* rhombohedral ordered LiTa0.5Nb0.5O3 [R-3, rhombohedral]: vdW-DF-C09 (remark: doubtful: the cells may differ in a second way, such as a distortion that only some of them made, so their differences needn't come from the stated change) computed band gap 2.73 eV
* Na4SSe [P4/mmm]: LAK computed band gap 3.08 eV
* ordered GaAs0.5Sb0.5, (11-20)-cut slab, ~8 Å slab cut parallel to {110} of the cubic parent structure, with N occupying the outermost As sites: DFT (PBEsol) computed band gap 0.29 eV
* corundum-type In2O3 [R-3c], (0001) surface, 4.9 Å film: HSE06@PBE computed band gap 2.54 eV [measured: bulk In2O3 (corundum (α), R-3c): optical gap = 3.7 eV]
* hexagonal ordered SrBr1.5I0.5 [P-6m2, hexagonal]: DFT-LDA computed band gap 2.92 eV
* marshite (copper(I) iodide): DFT (PBE) computed band gap 1.08 eV [measured: band gap = 3.12 eV (γ, cubic, direct, at low temperature)]
* C-type lutetium pyrosilicate: HSE03 computed band gap 6.28 eV [measured: optical gap = 7.15 eV (10 K, exciton peak in synchrotron VUV luminescence excitation)]
* tetragonal Cd2 Mg1 Se3 [I-4m2, tetragonal], (100) slab, t_film = 4.3 Å: HSE06@PBE computed band gap 2.99 eV
* AgInTe2 [I-42d]: HSE06@PBE computed band gap 0.96 eV [measured: band gap = 0.99 eV (300 K, indirect, absorption)]
* monoclinic S2 Se4 Sn3 [C2/m, monoclinic], freestanding sheet, 2-layer stack: DFT (PBE) computed band gap 0.98 eV
* In6TeSe3S2, sheet: r2SCAN+D4 computed band gap 2.02 eV
* AuO2 [I41/amd], (001) surface, 11.8 Å film: DFT (PBE) computed band gap 0.00 eV
* hexagonal Ag1 O2 Rh1 [P63/mmc, hexagonal], (10-10) slab, t_film = 7.9 Å: PW91 computed band gap 0.20 eV [measured: Ag1 O2 Rh1 (R-3m): optical gap = 1.7 eV (the onset of absorption, at an unstated temperature, by diffuse reflectance, on a powder in KBr)]
* ordered Sn0.5Ge0.5O2, (010)-cut slab, ~7 Å thick, indexed on the ordered crystal's axes: DFT (PBEsol) computed band gap 1.07 eV
* rhombohedral cobalt trifluoride (CoF3) [R-3c, rhombohedral], (10-10) slab, t_film = 7.4 Å: PBE+U (remark: not the ground state) computed band gap 1.54 eV
* tetragonal As2 Ga3 N1 [I-4m2, tetragonal]: HSE03 computed band gap 0.00 eV
* alpha-gallium oxide [R-3c, rhombohedral]: HSE06@PBE computed band gap 4.41 eV [measured: band gap = 5.1 eV (α, corundum)]
* NbP [I41md], (100) surface, 10.0 Å film: DFT (PBE) computed band gap 0.00 eV [measured: bulk NbP (I41md): band gap = 0 eV (a metal, no gap)]
* monoclinic ordered BiI0.75Br0.25 [Cm, monoclinic]: HSE06 hybrid DFT computed band gap 1.16 eV
* layered α-lithium aluminate, (11-20) slab, t_film = 14.0 Å: HSE06@PBE computed band gap 5.25 eV
* hexagonal Bi1 Cu1 [P63/mmc, hexagonal], (11-20) slab, t_film = 11.1 Å: WC computed band gap 0.00 eV [measured: bulk Bi1 Cu1 (NiAs type, P63/mmc): band gap = 0 eV (a metal, no gap)]
* monoclinic Mg5 Pb1 Se4 Te2 [Cm, monoclinic]: B3LYP computed band gap 2.98 eV
* tetragonal As1 Si1 Ta1 [P4/nmm, tetragonal], (100) slab, t_film = 10.4 Å: DFT-LDA computed band gap 0.00 eV
* monoclinic zirconia [P21/c, monoclinic]: r2SCAN meta-GGA computed band gap 4.13 eV [measured: band gap = 5.5 eV]